First-principles data

formula	space group	system	method	remark	result	experimental value
Sc₂MgSe	R3̄m, #166	-	DFT-HSE06	-	wavenumber of the lowest-lying optical phonon at the Brillouin zone centre (negative if imaginary) 152.1 cm^-1	-
SnSr₂O₄	Cmce, #64	-2% isotropic strain within the (100) plane	HSE06+BSE	-	n at 589 nm including e–h interaction 2.008	-
ZnAl2Se4	P-42m	-	HISS	-	computed energy band gap 3.6 eV	ZnAl2Se4 (I-4): band gap = 3.52 eV (at 13 K, by optical spectroscopy, on a single crystal)
AlCuRu	Cmcm, #63	-	DFT-r2SCAN	-	ρ 8.120 g cm⁻³; mean nearest-neighbour distance 2.476 angstrom; a-axis lattice constant 4.359 angstrom; b-axis length 8.231 angstrom; unit cell dimension c 4.369 angstrom; average Cu-site bond length (14 nearest neighbors) 2.750 angstrom	-
CdSiP2	I-42d	+2% biaxial strain in the (100) plane	DFT (LDA)	-	average volume per atom 21 Å^3/atom	-
YAgAs	P63/mmc	-	mBEEF	doubtful: it relaxed to a cell whose proportions differ from the given one's by over 8%	density of states within about 0.2 eV of the Fermi energy 0.631 states/eV per atom	-
TiRu2	Fd-3m	-	MS1	-	average volume per atom 15 Å^3/atom	-
Al4AsSb3	P-4m2	-	TPSS	-	computed direct gap E_g,dir 1.018 eV	-